Computed values

At the GGA-PBEsol level, NaCd2InS4 (#121) shows a volume of 25.5 Å³ per atom.
At the PET-OMAD-S (machine-learned potential) level, HfZrPd2Cu2Al2 (P-4m2) shows a formation energy of -0.60 eV per atom.
According to r²SCAN, CdSiN2 (#119) has a volume of 19.2 Å³ per atom.
According to GGA-PBEsol, Ga3AlN2P2 (#156) (uniaxial [11-20] strain of +0.75%) has a density of states within about 0.2 eV of the Fermi level of 0.089 states/eV per atom, an energy relative to the unstrained cell of 0.316 meV/atom and a uniaxial stress, positive in tension of 0.922 GPa.
According to r2SCAN+D3(BJ)-ATM, Y3Bi5O4 (#5) has a formation energy of -1.63 eV per atom.
At the r²SCAN level, Cd2Mg2S3Se (#160) shows a density of 3.738 g/cm³, a mean distance to the nearest neighbour of 2.506 Å, a lattice constant a of 4.130 Å, a lattice constant c of 40.46 Å and a mean distance from the Mg site to its 4 nearest neighbours of 2.518 Å.
According to mTASK, magnesium scandium selenide (#166) has an electron effective mass of 1.43 electron masses.
At the r2SCAN+D3(BJ) level, HgHBr (#1) (constrained to the HgHI lattice) shows a lowest optical phonon at the zone centre (negative if imaginary) of -61.36 cm⁻¹.
According to WC, CsKIn2Cl6 (R3) has an electron effective mass of 0.46 electron masses.
At the r2SCAN+SOC level, BaCa4Zn (#123) shows a volume of 39.5 Å³ per atom.
According to PET-OMAD-S (machine-learned potential), Ga2AlBN4 (#111) has a volume of 9.6 Å³ per atom.
At the HSE level, Ca2Ga3Ge (#8) shows a density of states within about 0.2 eV of the Fermi level of 0.304 states/eV per atom.
At the TPSS level, Cu3Sn (#221) shows a formation energy of 0.01 eV per atom. Experiment gives Cu3Sn (phase not stated) a formation enthalpy of -8 kcal/mol.
According to HSE, Ag2BiGaO4 (#164) has an elastic Debye temperature of 234.8 K.
At the r²SCAN level, CsC2O2 (#12) (uniaxial [010] strain of +2.4%) shows a lowest optical phonon at the zone centre (negative if imaginary) of 53.26 cm⁻¹, a mean electronic relative permittivity of 2.651 and a long-wavelength refractive index (mean over directions) of 1.628.
At the GGA-PBEsol level, Co4P4Se3S (R3) shows a bulk modulus of 164 GPa.
At the GGA-PBEsol level, InAl3AsPSb2 (#8) shows a bulk modulus of 60 GPa.
According to HSE, LiNbO3-type magnesium metatitanate (uniaxial [11-20] strain of -1%) has a theoretical smallest direct gap of 5.317 eV. In the lab, unstrained MgTiO3 (geikielite, R-3) shows a band gap of 3.7 eV.
At the SevenNet-l3i5 (machine-learned potential) level, SrLa2TiO6 (#148) shows a bulk modulus of 86 GPa.
According to PET-MAD-S 1.6 (machine-learned potential), PdIn2 (#166) has a lowest optical phonon at the zone centre (negative if imaginary) of 71.67 cm⁻¹.
At the DFT-LDA level, AlBPSb (#156) shows an electron effective mass of 0.26 electron masses.
At the HSE level, Na2Ga2S3Se (#5) shows a theoretical band gap of 3.53 eV.
At the optB86b-vdW level, RuCu (#38) shows a formation energy of 0.26 eV per atom.
At the GGA-PBEsol level, Ta2NbWAg2 (#65) shows a longitudinal speed of sound in a polycrystal of 4.229 km/s, a transverse speed of sound in a polycrystal of 1.829 km/s and an elastic Debye temperature of 238.5 K.
According to SCAN, NbPtAl2 (P4/mmm) has a density of states within about 0.2 eV of the Fermi level of 0.462 states/eV per atom and a mean Fermi velocity of 4.705 10⁵ m/s.
At the DFT-LDA level, CsCl-type caesium iodide (pressurized to 2 GPa) (remark: without LO-TO splitting) shows a highest zone-center phonon of 86 cm⁻¹. Measurements on CsI (Pm-3m) at ambient pressure find a highest zone-centre phonon of 63.7 cm⁻¹ (give or take 1.7).
At the PET-OMAD-S+D3(BJ) (machine-learned potential) level, Hg2Zn3SeTe4 (R3m) shows a volume of 28.4 Å³ per atom.
According to GGA-PBEsol, In3AlAs3Sb (#6) has a bulk modulus of 55 GPa.
At the HSE level, AgLa2 (#123) shows an elastic constant C33 of 46.48 GPa, an elastic constant C44 of 24.91 GPa, a Poisson's ratio (Hill average) of 0.275, a longitudinal speed of sound in a polycrystal of 2.976 km/s, a transverse speed of sound in a polycrystal of 1.657 km/s and an elastic Debye temperature of 173.2 K.
According to PET-MAD-S 1.6 (machine-learned potential), MgHfIrAl (#216) has a lowest optical phonon at the zone centre (negative if imaginary) of 119.2 cm⁻¹.
At the GGA-PBEsol level, BeZnCd2SeTe3 (#38) (remark: doubtful) shows a static dielectric constant of 11.2.
At the optB88-vdW level, Ca2TlInBr5Cl (P1) shows an electron effective mass of 0.78 electron masses.